With LDA, we obtain for rutile SnO2 [P42/mnm] (-2.4% biaxial strain in the (001) plane, other dimensions held) a hole eff. mass (directional harmonic avg.) of 1.384 m₀, an elastic strain energy of 18.52 meV/atom and an average of the two in-plane principal stresses (tension taken as positive) of -11.24 GPa. With PBE, we obtain for tetragonal SrWSe4 [I41/a] an electron band mass of 0.76 m₀. Calculations on cubic rhenium trioxide (-2% biaxial strain in the (111) plane) with AM05 yield an atomic volume of 13 Å^3/atom. When unstrained ReO3 (Pm-3m) is measured, the volume is 13.02 Å³/atom (diffraction). Calculations on Be2C [Fm-3m] (+1.6% biaxial strain in the (001) plane) with PBEsol on HSE06 bands+SOC yield a spherically averaged electron mobility μn (300 K) of 2118 cm2/V·s, an electron mobility at 300 K averaged over directions in the strained plane of 2696 cm2/V·s, a 300 K hole mobility μp, avg. over crystal directions of 1063 cm2/V·s, a mean in-plane hole mobility at 300 K (plane of strain) of 1210 cm2/V·s and a 300 K hole mobility in the direction normal to the strained plane of 768.3 cm2/V·s. With r2SCAN, we obtain for TaAs2 [I4/mmm] a compression modulus of 153 GPa. Calculations on trigonal NbMoCN [P3m1] with PBEsol yield a lowest Γ-point phonon frequency excluding acoustic modes (imaginary reported as negative) of 203.7 cm⁻¹, a phonon contribution to the basal-plane electrical resistivity at 300 K of 28.48 μΩ-cm, a ρph(300 K) along c of 32.14 μΩ-cm, an electron-phonon mass enhancement parameter λ of 0.313 and an electron MFP at 300 K of 7.657 nm. With PBEsol, we obtain for chalcopyrite silver gallium selenide [I-42d] (remark: doubtful: the gap is so narrow that the bands may be inverted) an electron band mass of 0.04 m₀. With PBEsol, we obtain for 3R-copper gallium oxide a formation enthalpy of -1.4 eV/atom. With PBEsol, we obtain for rhombohedral Ag2Cd [R-3m] an atomic volume of 18 Å^3/atom. With MS2, we obtain for cubic Laves phase ScAl2 a D(E) averaged from about 0.2 eV below to about 0.2 eV above EF of 0.552 states/eV per atom. Calculations on tetragonal palladium oxide (at 5 GPa) with PBEsol yield a C44 of 23.95 GPa, a ν (Hill average) of 0.423, a polycrystalline longitudinal sound velocity of 5.440 km/s, a polycrystalline shear wave velocity of 1.983 km/s and a θD from elastic constants of 293.2 K. Calculations on cubic boron arsenide (-0.75% uniaxial strain along [110]) with PBEsol yield an elastic strain energy of 0.759 meV/atom and a uniaxial tensile stress (negative in compression) of -2.332 GPa. With PBEsol, we obtain for Li4Mg3ZnAs4 [P-43m] an electron band mass of 0.31 m₀. With PBEsol, we obtain for cubic TaV [Pm-3m] a crystal density of 12.54 g/cm3, an average nearest-neighbor distance ⟨dNN⟩ of 2.712 Å, a unit-cell parameter a of 3.132 Å and a mean distance between the vanadium site and the 8 closest atoms of 2.712 Å. With PET-OMAD-S (machine-learned potential), we obtain for tetragonal InBN2 [P-4m2] (+0.5% biaxial strain in the (001) plane) an atomic volume of 10 Å^3/atom. With PET-OMAD-S (machine-learned potential), we obtain for cubic CdPb3F8 [Pm-3m] a polycrystalline shear wave velocity of 1.703 km/s and a θD from elastic constants of 227.0 K. Calculations on ZB gallium arsenide (+1.5% biaxial strain in the (111) plane) with PBEsol yield an atomic volume of 24 Å^3/atom. In experiments on unstrained GaAs (F-43m), the volume is 22.59 Å³/atom (diffraction). With LDA, we obtain for AgIn [P-3m1] an atomic volume of 20 Å^3/atom. Calculations on cubic YAu [Pm-3m] (on the lattice of ScAu) with PBEsol yield a D(E) averaged from about 0.2 eV below to about 0.2 eV above EF of 0.629 states/eV per atom and an average Fermi velocity of 6.554 10⁵ m/s. With PW91, we obtain for trigonal Hf2CP [P-3m1] a D(E) averaged from about 0.2 eV below to about 0.2 eV above EF of 0.517 states/eV per atom and an average Fermi velocity of 3.388 10⁵ m/s. Calculations on tetragonal NiCu [I41/amd] with PET-OMat-S (machine-learned potential) yield a formation enthalpy of 0.0 eV/atom. With PBEsol+SOC, we obtain for YAl2 [Fd-3m] a D(E) averaged from about 0.2 eV below to about 0.2 eV above EF of 0.600 states/eV per atom. With PET-OMat-S (machine-learned potential), we obtain for orthorhombic ordered Zr0.75Hf0.25N [Cmmm] a lowest Γ-point phonon frequency excluding acoustic modes (imaginary reported as negative) of 122.8 cm⁻¹. Calculations on B11 TiCu (at 4.5 GPa) with PBEsol yield a unit-cell parameter a of 3.047 Å, a lattice parameter c of 5.784 Å, a crystal density of 6.889 g/cm3, an average nearest-neighbor distance ⟨dNN⟩ of 2.541 Å, a minimum first-shell distance around Ti of 2.580 Å and a longest Ti–neighbour distance in the first coordination sphere of 3.096 Å. Measurements on TiCu (B11, P4/nmm) at ambient pressure find a = 3.12, c = 5.92 Å. Measurements on TiCu (amorphous) at ambient pressure find a density of 6.25 g/cm³.